tetragonal BaPbO3 (ε_biax = -1% in the (100) plane) was studied in PBEsol, where its V/N equals 15.4 Å³ per atom. Experiment gives unstrained BaPbO3 (C2/m) a volume of 15.47 Å³/atom (diffraction).
antifluorite Mg2C was studied in r2SCAN, where its V/N equals 13.3 Å³ per atom.